Computed values

Crystal; Space group; Case; experiment; Theory; Remark; Result
Heusler Pd2MnSn; -; -; ordered moment 4.23 μB (for Mn, magnetic and neutron diffraction study); vdW-DF3-opt2; -; μ_spin(Mn) 3.88 Bohr magnetons
half-Heusler MnPtSn; F-43m, no. 216; -; ordered moment 3.52 μB (cubic half-Heusler, for Mn, 2 K, powder neutron diffraction); HSE; -; μ_spin(Mn) 4.37 Bohr magnetons
manganese tetraboride; P2_1/c, no. 14; -; -; PBE+D3; -; μ_spin(Mn) 0.00 Bohr magnetons
Heusler Mn2VGa; -; -; ordered moment 1.28 μB (for Mn, with roughly 8% anti-site disorder, at 6 K, by neutron diffraction), ordered moment 0.71 μB (for V, 295 K, neutron diffraction at room temperature); HSEsol; -; "μ_spin(Mn) 3.86 Bohr magnetons; μ_spin(V) 2.35 Bohr magnetons"
Mn7SiO12; I41/acd; -; -; B3LYP; -; μ_spin(Mn) 4.25 Bohr magnetons
rutile MnF2; P42/mnm; -; ordered moment 5 μB (rutile, for Mn); revTPSS; -; μ_spin(Mn) 4.18 Bohr magnetons
Mn3Al2Si3O12 garnet; -; -; -; optB86b-vdW; -; μ_spin(Mn) 4.25 Bohr magnetons
hexagonal Mn5Si3; P63/mcm; -; ordered moment 2.3 μB (for Mn, the largest of the sites' moments); rev-vdW-DF2; -; μ_spin(Mn) 2.36 Bohr magnetons
MnI2; P-3m1; -; ordered moment 4.6 μB (hexagonal, for Mn, neutron diffraction); SCAN; -; μ_spin(Mn) 4.55 Bohr magnetons
Cu6 La4 Mn1 S10; P-1, no. 2; -; -; B3LYP; -; μ_spin(Mn) 4.43 Bohr magnetons
perovskite rubidium trifluoromanganate; -; -; -; HSEsol; -; μ_spin(Mn) 4.23 Bohr magnetons
tetragonal dimanganese boride; -; -; -; BEEF-vdW; -; "μ_spin(Mn) 1.68 Bohr magnetons; μ_spin(B) 0.00 Bohr magnetons"
Mn2Al3Si3O11(OH)3; P21/m; -; -; HSE06+D3; D3 may have made this false; μ_spin(Mn) 4.26 Bohr magnetons
pyrite-type manganese diselenide; -; single point on the r2SCAN geometry; ordered moment 5 μB (pyrite, for Mn); PBEsol with its own U and V; -; μ_spin(Mn) 4.51 Bohr magnetons
tetragonal dimanganese antimonide; P4/nmm, no. 129; -; ordered moment 3.9 μB (for Mn, site II, neutron diffraction); vdW-DF3-opt2; -; μ_spin(Mn) 3.14 Bohr magnetons
BaMnF4; Cmc21; -; ordered moment 4.8 μB (for Mn, neutron diffraction); r2SCAN0; -; μ_spin(Mn) 4.24 Bohr magnetons
chalcopyrite manganese germanium diarsenide; -; -; -; HSE06+D3; -; μ_spin(Mn) 4.25 Bohr magnetons
Na2MnGe2Se6; I4/mcm; -; -; r²SCAN; -; μ_spin(Mn) 4.32 Bohr magnetons
manganese selenophosphate; R-3, no. 148; -; ordered moment 3.6 μB (for Mn, 1.5 K, neutron powder diffraction); r²SCAN; -; μ_spin(Mn) 4.40 Bohr magnetons
orthorhombic bixbyite manganic oxide; -; -; ordered moment 3.1 μB (for Mn, 2 K, neutron powder diffraction); vdW-DF2; -; μ_spin(Mn) 3.27 Bohr magnetons
manganese distannide; I4/mcm, no. 140; -; ordered moment 2.33 μB (for Mn, neutron diffraction); BLYP; -; μ_spin(Mn) 3.11 Bohr magnetons
BiMnO3; C2/c; -; BiMnO3 (monoclinic perovskite, C2): ordered moment 3.2 μB (for Mn, 20 K, neutron powder diffraction); optB86b-vdW; -; μ_spin(Mn) 3.43 Bohr magnetons
B20 manganese silicide; P2_13, no. 198; -; ordered moment 0.4 μB (B20, for Mn, approximate, low-temperature helical phase); HSEsol; -; μ_spin(Mn) 3.14 Bohr magnetons
jacobsite (manganous ferrite); -; -; ordered moment 4.6 μB (spinel, for Mn, 4.2 K, tetrahedral A-site average, about 81% Mn, rest Fe, neutron diffraction), ordered moment 4.6 μB (spinel, for Fe, 4.2 K, octahedral B-site average, about 90% Fe, rest Mn, neutron diffraction); vdW-DF-cx; -; "μ_spin(Mn) 2.98 Bohr magnetons; μ_spin(Fe) 3.56 Bohr magnetons"
Heusler Ru2MnGa; Fm-3m; -; -; GGA-PBEsol; -; μ_spin(Mn) 2.47 Bohr magnetons
Mn1 O4 Pb2; P-42_1c, no. 114; -; -; BEEF-vdW; -; μ_spin(Mn) 2.45 Bohr magnetons
hexagonal holmium manganite; P6_3cm, no. 185; -; ordered moment 3.5 μB (hexagonal YMnO3 type, for Mn, neutron diffraction); LAK; 4f moments left out; μ_spin(Mn) 3.24 Bohr magnetons
MnSO4; Cmcm; -; ordered moment 4.8 μB (orthorhombic, for Mn, 4.2 K); GGA-PBEsol; -; μ_spin(Mn) 4.07 Bohr magnetons
tetragonal spinel manganomanganic oxide; -; -; ordered moment 4.65 μB (for Mn, the largest, on the Mn²⁺ site, at 4.2 K, by neutron diffraction); HSE06+D3; D3 may have made this false; μ_spin(Mn) 4.03 Bohr magnetons
CuMnO2; C2/m; -; ordered moment 3.03 μB (for Mn, 4 K, neutron powder diffraction); optB88-vdW; -; μ_spin(Mn) 3.10 Bohr magnetons
Ba1 Mn2 Sb2; I4/mmm, no. 139; -; ordered moment 3.83 μB (tetragonal ThCr2Si2-type, single crystal, for Mn, 6 K, single-crystal neutron diffraction); revPBE+D3; D3 may have made this false; μ_spin(Mn) 3.68 Bohr magnetons
full-Heusler Ru2MnSi; -; -; -; r2SCAN+rVV10; -; μ_spin(Mn) 3.27 Bohr magnetons